DFT results

GGA-PBE predicts that an ultrathin sheet of AuAlSe2 (+1.5% equibiaxial in-plane strain) (remark: without LO-TO splitting) has a highest zone-center phonon of 385 cm⁻¹. LDA gives GeSSe [I2_12_12_1] (remark: doubtful: it relaxed to a cell whose proportions differ from the given one's by over 8%; without LO-TO splitting) a highest zone-center phonon of 384 cm⁻¹. PET-OMAD-S (machine-learned potential) gives SrGa2 [P6/mmm] (+1.6% uniaxial strain along [1-100], other dimensions held) (remark: without LO-TO splitting) a highest zone-center phonon of 217 cm⁻¹. GGA-PBE predicts that SnAl2HfO6 [P4/mmm] (remark: without LO-TO splitting) has a highest zone-center phonon of 810 cm⁻¹. GGA-PBE gives InGa3Sb4 [Pm] (remark: without LO-TO splitting) a highest zone-center phonon of 206 cm⁻¹. GGA-PBEsol predicts that GaAl4P4As [R3m] (at a pressure of 2 GPa) (remark: without LO-TO splitting) has a highest zone-center phonon of 477 cm⁻¹. PET-MAD-S 1.6 (machine-learned potential) predicts that zinc germanium nitride [R3m] (at a pressure of 15 GPa) (remark: without LO-TO splitting) has a highest zone-center phonon of 865 cm⁻¹. In the lab, ZnGeN2 (Pna21) at ambient pressure shows a highest zone-centre phonon of 785.9 cm⁻¹ (single crystal, polarized micro-Raman). r²SCAN predicts that SrTl [Pm-3m] (same cell size and shape as SrHg) (remark: without LO-TO splitting) has a highest zone-center phonon of 103 cm⁻¹. CHGNet 0.3.0 (machine-learned potential) predicts that MnP-type NiSi [Pnma] (+2.4% uniaxial strain along [001], other dimensions held) (remark: doubtful: it relaxed to a cell whose proportions differ from the given one's by over 8%; without LO-TO splitting) has a highest zone-center phonon of 276 cm⁻¹. When NiSi (Pnma) is measured, the highest zone-centre phonon is 398 cm⁻¹ (film, Raman scattering at room temperature). PET-MAD-S 1.6 (machine-learned potential) gives WMo6 [Fmmm] (remark: without LO-TO splitting) a highest zone-center phonon of 216 cm⁻¹. PET-OMat-S+D3(BJ) (machine-learned potential) gives an ultrathin sheet of Hf3S5Te (+1.5% equibiaxial in-plane strain) (remark: without LO-TO splitting) a highest zone-center phonon of 307 cm⁻¹. GGA-PBE gives BIBO (bismuth triborate) (remark: doubtful: it relaxed to a cell whose proportions differ from the given one's by over 8%; without LO-TO splitting) a highest zone-center phonon of 1440 cm⁻¹. When it is measured, the highest zone-centre phonon is 1484 cm⁻¹ (single crystal, 300 K, polarized infrared reflectivity). GGA-PBE gives MgZn3O4 [P3m1] (+2.4% (0001) biaxial strain) (remark: without LO-TO splitting) a highest zone-center phonon of 549 cm⁻¹. PET-OMAD-S+D3(BJ) (machine-learned potential) gives In2SeS [P-3m1] (-4.5% biaxial strain in the (0001) plane, other dimensions held) (remark: without LO-TO splitting) a highest zone-center phonon of 321 cm⁻¹. PET-OMat-S (machine-learned potential) predicts that TaSi4C5 [P3m1] (remark: without LO-TO splitting) has a highest zone-center phonon of 842 cm⁻¹. rigid-ion Morse (force field) predicts that ZrGeSiO6 [P2] (remark: without LO-TO splitting) has a highest zone-center phonon of 1073 cm⁻¹. PET-OMat-S (machine-learned potential) gives LaSi2 [P6/mmm] (remark: without LO-TO splitting) a highest zone-center phonon of 380 cm⁻¹. GGA-PBEsol predicts that TiTa2 [Fd-3m] (same cell size and shape as HfTa2) (remark: without LO-TO splitting) has a highest zone-center phonon of 238 cm⁻¹. PET-OMat-S (machine-learned potential) predicts that TaNbSb2 [Cm] (remark: without LO-TO splitting) has a highest zone-center phonon of 232 cm⁻¹. PET-OMat-S (machine-learned potential) predicts that Pd2Pt6GeSi7 [Pm] (remark: without LO-TO splitting) has a highest zone-center phonon of 401 cm⁻¹. r²SCAN predicts that CsAuSe [Cmcm] (remark: without LO-TO splitting) has a highest zone-center phonon of 228 cm⁻¹. GGA-PBE gives 2H-copper indium oxide [P6_3/mmc] (remark: without LO-TO splitting) a highest zone-center phonon of 674 cm⁻¹. In the lab, CuInO2 (3-layer polytype, R-3m) shows a highest zone-centre phonon of 678 cm⁻¹ (powder, Raman). GGA-PBEsol predicts that zinc sulphate [F-43m] (at a pressure of 6 GPa) (remark: without LO-TO splitting) has a highest zone-center phonon of 1212 cm⁻¹. GGA-PBEsol predicts that PbCdSeTe [P3m1] (remark: without LO-TO splitting) has a highest zone-center phonon of 170 cm⁻¹.